First-principles data

## GaAlRu4La4 (No. 5), +1.2% biaxial strain in the (100) plane
r²SCAN+SOC results
DOS near E_F (about ±0.2 eV): 0.440 states/eV per atom

## SnCuCs2TeSe3 (No. 8)
GGA-PBEsol results
DOS near E_F (about ±0.2 eV): 0.616 states/eV per atom
degree of spin polarisation around E_F: -23.01 %
highest spin moment of any atom: 0.201 μ_B

## GeSi3C3Sn (No. 156)
r²SCAN+rVV10 results
DOS near E_F (about ±0.4 eV): 0.114 states/eV per atom

## Hf3Pd4Si4 (Immm), on the lattice of Nb3Pd4Si4
HSE results
remark: doubtful: the average over energy may be far from the value at the Fermi level itself, and can even change the other way
DOS near E_F (about ±0.4 eV): 0.231 states/eV per atom

## Ti2HgC (No. 166)
AM05 results
cell volume per atom: 14.2 Å³ per atom

## TaP (I41md), +0.8% uniaxial strain along [110]
HISS+SOC results
calculated E_gap: 0.00 eV
lab value: unstrained TaP (I41md): band gap = 0 eV (metallic, no gap)

## PdS2Br6 (No. 2)
rVV10 results
remark: without LO-TO splitting
top zone-centre optical mode: 353 cm^-1

## Pd8CuNiIn6 (I4/mmm)
GGA-PBEsol results
formation energy per atom: -0.43 eV per atom

## Rh7Ti (No. 225)
GGA-PBEsol results
cell volume per atom: 13.6 Å³ per atom

## BaNiGa2 (Cmcm), +3.38% shear strain between [001] and [010]
GGA-PBEsol results
DOS near E_F (about ±0.2 eV): 0.597 states/eV per atom
energy difference ΔE with respect to the unstrained lattice: 1.755 meV per atom
shear component of the stress tensor: 0.798 GPa

## Mo3NbTiTa (No. 11)
TM results
DOS near E_F (about ±0.4 eV): 0.967 states/eV per atom

## PtSiS (No. 29)
r²SCAN results
formation energy per atom: -0.83 eV per atom

## La4PtZn2Pd (Pmm2), on the lattice of La4PtNi2Pd
r²SCAN results
calculated E_gap: 0.00 eV

## Ti2RuNiBi2 (I-42d)
r²SCAN results
hole effective mass (harmonic mean over directions): 0.652 mₑ

## C5H4P2O3Se2 (No. 2)
rVV10 results
remark: doubtful: the cell isn't fully relaxed
wavenumber of the lowest-lying optical phonon at the Brillouin zone centre (negative if imaginary): 23.55 cm^-1

## AsGaO2S (P4mm)
PBEsol+D3(BJ) results
cell volume per atom: 14.0 Å³ per atom

## Pd3Se4 (No. 12), -1.5% uniaxial strain along [100], other dimensions held
WC results
DOS near E_F (about ±0.2 eV): 0.459 states/eV per atom

## C4H5IN2O (P-1)
r²SCAN+D3(BJ) results
cell volume per atom: 11.8 Å³ per atom
lab value: volume = 12.42 Å³/atom (296 K, diffraction)

## ZnLiCsF6 (No. 163), on the lattice of CsLiHgF6
HSE results
calculated E_gap: 0.00 eV

## GaAs5 (No. 9), at 8 GPa
HSE06+D3(BJ) results
calculated E_gap: 0.00 eV

## Cr6V7 (No. 166), +1.5% biaxial strain in the (0001) plane
r²SCAN results
remark: doubtful: the average over energy may be far from the value at the Fermi level itself, and can even change the other way
DOS near E_F (about ±0.4 eV): 0.926 states/eV per atom

## W2Ta3 (No. 139)
PET-MAD-S 1.6 (machine-learned potential) results
cell volume per atom: 17.1 Å³ per atom

## 1T-hafnium(IV) telluride (No. 164)
rev-vdW-DF2 results
remark: without LO-TO splitting
top zone-centre optical mode: 178 cm^-1

## Ga7P2As3Sb2 (No. 8)
r²SCAN-L results
hole effective mass (harmonic mean over directions): 0.238 mₑ
median energy of optical transitions: 3.780 eV

## TiMoCo (Imm2), on the lattice of WMoCo
r²SCAN-L results
DOS near E_F (about ±0.2 eV): 1.126 states/eV per atom
mean carrier speed at the Fermi energy: 2.340 10⁵ m/s

## NbAu3Te4 (No. 111)
r²SCAN results
cell volume per atom: 28.8 Å³ per atom

## chalcopyrite copper gallium ditelluride, +1% uniaxial strain along [110], other dimensions held
GLLB-SC results
hole effective mass (harmonic mean over directions): 0.163 mₑ
lab value: CuGaTe2 (I-42d): hole mass = 0.65 m_e (powder, doped, 300 K, density-of-states mass from measured Seebeck and Hall data)

## CoIr8 (No. 139)
r²SCAN results
calculated E_gap: 0.00 eV

## Ca4Mn3Zn (Pmm2)
AM05 results
formation energy per atom: 0.52 eV per atom

## Ir7Cu (No. 225), -1% biaxial strain in the (001) plane
DFT-LDA results
calculated E_gap: 0.00 eV

## Tl2NiF6 (No. 164), on the lattice of PdTl2F6
HSE results
calculated smallest direct gap: 2.461 eV

## BaSr2RhO5 (Immm)
HSE results
remark: doubtful: the k-mesh, or the interpolation on it, may be too coarse
DOS near E_F (about ±0.2 eV): 0.106 states/eV per atom